Relaxed structures from a DFT study of Ag on Si's site in Si3N4 (P31c)

They can include metastable forms and reference structures, such as a clean host or a free molecule. Learned potentials proposed many of the starting structures, and made any amorphous part.

A periodic cell (AgN48Si35, charge -1), relaxed in r2SCAN with forces of up to 0.18 eV/Å left:
84
Lattice="3.8763 -6.7139 5.6197 -7.7525 0 5.6197 -3.8763 -6.7139 -5.6197" pbc="T T T"
N -3.85 -6.757 -3.981
N -2.665 -8.88 -2.599
N -6.356 -6.723 -2.567
N -2.617 -4.591 -2.593
N -5.002 -9.342 -1.269
N -8.788 -6.393 -1.253
N -1.04 -6.338 -1.273
N -1.154 -2.64 -1.275
Si -3.558 -8.362 -1.185
N -3.908 -6.66 -1.209
Si -5.534 -6.111 -1.159
Si -2.579 -5.559 -1.165
N -5.659 -4.386 -1.177
Ag -1.418 -10.047 -0.124
Si -6.159 -9.597 0.004
Si -7.966 -7.26 0.004
Si -0.253 -7.208 -0.001
Si -5.244 -3.254 0.034
Si -2.305 -2.882 0.012
N -2.693 -8.538 0.239
N -6.327 -6.735 0.234
N -2.68 -4.565 0.234
N -5.575 -9.02 1.55
N -8.769 -7.04 1.541
N -1.678 -2.315 1.542
Si -10.297 -7.867 1.637
N -1.024 -6.99 1.554
N -5.026 -4.059 1.557
Si 0.281 -11.752 1.677
Si -2.562 -7.769 1.699
Si -5.511 -7.282 1.66
N -3.901 -6.662 1.716
Si -3.567 -4.981 1.667
Si -1.622 -0.565 1.656
N -1.203 -11.024 1.775
N -3.891 -11.182 2.525
N -7.752 -4.473 2.474
N 0.01 -4.503 2.487
Si 1.596 -3.857 2.731
Si -4.105 -12.867 2.831
Si -5.236 -10.157 2.821
Si -7.982 -6.157 2.815
Si -0.207 -6.188 2.832
Si -6.188 -3.823 2.799
Si -9.107 -3.442 2.794
Si -1.323 -3.446 2.816
Si -2.321 -10.538 2.877
N -6.511 -11.32 3.033
N 1.361 -6.876 3.033
N -6.338 -6.677 3.038
N -2.621 -4.584 3.047
N -6.542 -2.142 3.027
N -2.665 -8.829 3.053
N 2.352 -4.668 3.995
N -5.554 -4.393 4.315
N -5.011 -9.348 4.351
N -1.025 -6.399 4.364
Si 2.265 -6.273 4.387
Si -6.466 -12.31 4.465
Si -3.562 -8.407 4.471
N -3.878 -6.703 4.483
Si -5.509 -6.122 4.456
Si -2.555 -5.581 4.469
Si -7.421 -1.743 4.461
N -7.625 -8.776 5.08
N -0.008 -8.948 5.327
N -3.848 -2.224 5.27
Si -6.198 -9.603 5.593
Si -0.218 -7.259 5.638
Si -5.192 -3.261 5.567
N -6.589 -11.281 5.847
N 1.436 -6.757 5.83
N -6.482 -2.141 5.83
N -2.633 -8.797 5.862
N -6.339 -6.678 5.855
N -2.654 -4.57 5.852
N -5.561 -9.044 7.121
N -5.021 -4.074 7.066
Si -5.526 -7.317 7.246
N -1.033 -7.005 7.168
Si -2.569 -7.815 7.282
N -3.899 -6.706 7.286
Si -3.58 -5.001 7.275
N -3.847 -6.784 10.09

A periodic cell (AgN48Si35, charge +1), relaxed in HSE06 with forces of up to 0.15 eV/Å left:
84
Lattice="3.8763 -6.7139 5.6197 -7.7525 0 5.6197 -3.8763 -6.7139 -5.6197" pbc="T T T"
N -3.862 -6.75 -3.976
N -2.662 -8.887 -2.618
N -6.353 -6.705 -2.57
N -2.588 -4.603 -2.603
N -5.013 -9.348 -1.28
N -1.023 -6.345 -1.274
N -1.159 -2.62 -1.261
Si -3.545 -8.418 -1.202
N -3.878 -6.709 -1.191
N -8.809 -6.368 -1.241
Si -5.515 -6.142 -1.156
Si -2.57 -5.577 -1.163
N -5.614 -4.407 -1.217
Ag -1.103 -10.07 -0.126
Si -6.167 -9.589 -0.003
Si -7.976 -7.254 0.012
Si -0.23 -7.086 0.042
Si -5.226 -3.271 0.027
Si -2.313 -2.881 0.016
N -2.582 -8.725 0.178
N -6.331 -6.738 0.229
N -2.685 -4.571 0.218
N -5.562 -9.026 1.538
N -8.789 -7 1.538
N -5.029 -4.095 1.543
N -1.694 -2.319 1.547
Si -10.296 -7.857 1.634
Si -2.547 -7.833 1.647
Si -5.505 -7.294 1.647
N -1.04 -6.992 1.555
N -3.875 -6.719 1.65
Si -3.564 -5.015 1.648
Si 0.311 -11.776 1.704
Si -1.637 -0.589 1.667
N -1.18 -10.98 1.776
N -0.048 -4.503 2.426
N -3.914 -11.193 2.523
N -7.74 -4.471 2.483
Si 1.512 -3.853 2.694
Si -4.113 -12.876 2.834
Si -5.248 -10.153 2.809
Si -0.245 -6.17 2.841
Si -7.965 -6.15 2.809
Si -6.173 -3.819 2.799
Si -1.367 -3.45 2.809
Si -9.069 -3.434 2.831
Si -2.37 -10.546 2.889
N -6.55 -11.289 3.03
N -2.663 -8.848 3.029
N 1.367 -6.805 3.022
N -6.326 -6.69 3.035
N -2.639 -4.606 3.037
N -6.552 -2.139 3.026
N 2 -4.624 4.148
N -4.99 -9.352 4.348
N -5.546 -4.386 4.317
Si -6.484 -12.304 4.424
N -1.033 -6.404 4.369
Si 2.217 -6.286 4.434
Si -5.491 -6.108 4.438
Si -3.534 -8.395 4.454
N -3.875 -6.706 4.465
Si -2.56 -5.581 4.465
Si -7.426 -1.725 4.459
N -0.009 -8.955 5.318
N -7.532 -8.69 5.253
N -3.86 -2.217 5.298
Si -6.088 -9.56 5.634
Si -0.239 -7.276 5.646
Si -5.198 -3.263 5.583
N -6.754 -11.194 5.783
N -2.62 -8.809 5.844
N -2.673 -4.56 5.84
N -6.481 -2.12 5.828
N 1.418 -6.785 5.853
N -6.312 -6.641 5.864
N -5.048 -4.1 7.098
N -5.508 -9.03 7.156
N -1.037 -7.013 7.176
Si -3.579 -5.001 7.248
Si -2.564 -7.828 7.273
Si -5.497 -7.288 7.257
N -3.88 -6.703 7.28
N -3.881 -6.744 10.08

A periodic cell (AgN48Si35, charge +1), relaxed in DD-RSH-CAM with forces of up to 0.16 eV/Å left:
84
Lattice="3.8763 -6.7139 5.6197 -7.7525 0 5.6197 -3.8763 -6.7139 -5.6197" pbc="T T T"
N -3.865 -6.749 -3.996
N -2.675 -8.886 -2.633
N -6.351 -6.697 -2.578
N -2.564 -4.621 -2.614
N -5.015 -9.343 -1.279
N -1.019 -6.345 -1.266
N -1.159 -2.619 -1.261
Si -3.545 -8.41 -1.201
N -3.882 -6.7 -1.208
N -8.812 -6.364 -1.239
Si -5.515 -6.136 -1.16
Si -2.564 -5.582 -1.165
N -5.63 -4.397 -1.196
Ag -1.111 -10.054 -0.148
Si -6.167 -9.585 -0.001
Si -7.974 -7.25 0.014
Si -0.224 -7.097 0.048
Si -5.228 -3.263 0.042
Si -2.313 -2.888 0.018
N -2.593 -8.709 0.171
N -6.328 -6.745 0.222
N -2.694 -4.571 0.211
N -5.566 -9.022 1.539
N -8.785 -6.999 1.541
N -1.684 -2.328 1.545
Si -10.297 -7.85 1.626
Si -2.555 -7.83 1.633
Si -5.506 -7.287 1.647
N -1.05 -6.982 1.55
N -3.88 -6.712 1.647
Si -3.565 -5.014 1.645
N -5.026 -4.086 1.552
Si 0.327 -11.783 1.701
Si -1.635 -0.594 1.663
N -1.103 -10.917 1.908
N -3.909 -11.191 2.528
N -7.733 -4.471 2.504
N -0.028 -4.52 2.49
Si 1.523 -3.841 2.669
Si -4.112 -12.875 2.837
Si -5.248 -10.149 2.809
Si -0.242 -6.207 2.847
Si -7.965 -6.148 2.819
Si -6.17 -3.82 2.806
Si -1.362 -3.452 2.821
Si -9.062 -3.436 2.825
Si -2.384 -10.53 2.92
N -6.549 -11.294 3.021
N -2.693 -8.839 3.025
N 1.342 -6.884 3.015
N -6.322 -6.672 3.03
N -2.627 -4.613 3.03
N -6.558 -2.141 3.019
N 2.015 -4.661 4.108
N -4.999 -9.355 4.35
N -5.542 -4.381 4.321
Si -6.49 -12.303 4.419
N -1.036 -6.411 4.373
Si 2.206 -6.35 4.394
Si -5.493 -6.104 4.443
Si -3.547 -8.391 4.457
N -3.878 -6.702 4.466
Si -2.561 -5.584 4.46
Si -7.422 -1.73 4.453
N -0.007 -8.953 5.343
N -7.526 -8.68 5.26
N -3.857 -2.211 5.305
Si -6.106 -9.557 5.634
Si -5.19 -3.255 5.577
Si -0.246 -7.277 5.653
N -6.791 -11.192 5.771
N -2.614 -8.795 5.841
N 1.417 -6.781 5.844
N -2.676 -4.557 5.83
N -6.471 -2.11 5.818
N -6.308 -6.639 5.864
N -5.495 -9.045 7.146
N -5.037 -4.088 7.092
Si -5.506 -7.307 7.247
N -1.042 -7.006 7.181
Si -3.575 -5.007 7.236
Si -2.57 -7.824 7.272
N -3.889 -6.703 7.28
N -3.886 -6.748 10.062

A periodic cell (AgN48Si35, charge +1, net moment 4 μB), relaxed in DD-RSH-CAM:
84
Lattice="3.8763 -6.7139 5.6197 -7.7525 0 5.6197 -3.8763 -6.7139 -5.6197" pbc="T T T"
N -3.861 -6.743 -3.983
N -2.693 -8.886 -2.614
N -6.336 -6.701 -2.585
N -2.579 -4.616 -2.593
N -5.044 -9.34 -1.296
N -8.785 -6.374 -1.252
N -1.026 -6.372 -1.262
N -1.158 -2.622 -1.264
Si -3.587 -8.402 -1.201
N -3.892 -6.686 -1.202
Si -5.517 -6.134 -1.155
Si -2.561 -5.583 -1.157
N -5.644 -4.393 -1.187
Ag -1.273 -10.095 -0.077
Si -6.18 -9.592 -0.014
Si -7.973 -7.26 0.03
Si -0.209 -7.166 0.021
Si -2.311 -2.888 0.01
Si -5.229 -3.255 0.054
N -2.75 -8.686 0.229
N -6.329 -6.746 0.224
N -2.701 -4.568 0.218
N -5.572 -9.022 1.536
N -8.781 -7.013 1.549
N -1.03 -7.022 1.537
N -1.697 -2.316 1.536
Si -10.3 -7.856 1.64
Si -2.57 -7.801 1.647
N -5.031 -4.076 1.556
Si -1.621 -0.589 1.643
Si 0.342 -11.77 1.687
Si -5.506 -7.273 1.651
N -3.891 -6.686 1.676
Si -3.57 -4.998 1.657
N -1.134 -10.928 1.782
N -0.049 -4.503 2.427
N -7.738 -4.474 2.509
N -3.888 -11.181 2.615
Si 1.511 -3.852 2.691
Si -4.102 -12.969 2.85
Si -5.321 -10.102 2.831
Si -7.975 -6.151 2.826
Si -0.237 -6.175 2.817
Si -6.178 -3.819 2.812
Si -1.362 -3.452 2.799
Si -9.074 -3.441 2.828
Si -2.25 -10.474 2.921
N -6.53 -11.304 3.024
N -2.658 -8.821 3.04
N 1.37 -6.811 3.01
N -6.33 -6.68 3.035
N -2.633 -4.604 3.035
N -6.552 -2.136 3.023
N 2.131 -4.642 4.053
N -5.546 -4.384 4.321
Si -6.477 -12.304 4.445
N -4.973 -9.379 4.355
N -1.03 -6.4 4.355
Si 2.233 -6.277 4.406
Si -5.497 -6.107 4.447
Si -3.536 -8.388 4.463
N -3.877 -6.705 4.469
Si -2.56 -5.58 4.459
Si -7.427 -1.726 4.459
N -7.521 -8.755 5.174
N -0.008 -8.952 5.332
N -3.866 -2.215 5.305
Si -6.111 -9.607 5.646
Si -0.228 -7.27 5.623
Si -5.204 -3.259 5.582
N -6.62 -11.265 5.826
N -2.615 -8.792 5.848
N 1.422 -6.763 5.838
N -2.669 -4.561 5.842
N -6.474 -2.108 5.824
N -6.309 -6.661 5.856
N -5.045 -4.083 7.088
N -5.512 -9.038 7.153
Si -5.503 -7.3 7.246
N -1.032 -6.997 7.161
Si -3.593 -4.999 7.249
Si -2.576 -7.82 7.275
N -3.884 -6.7 7.28
N -3.868 -6.754 10.077
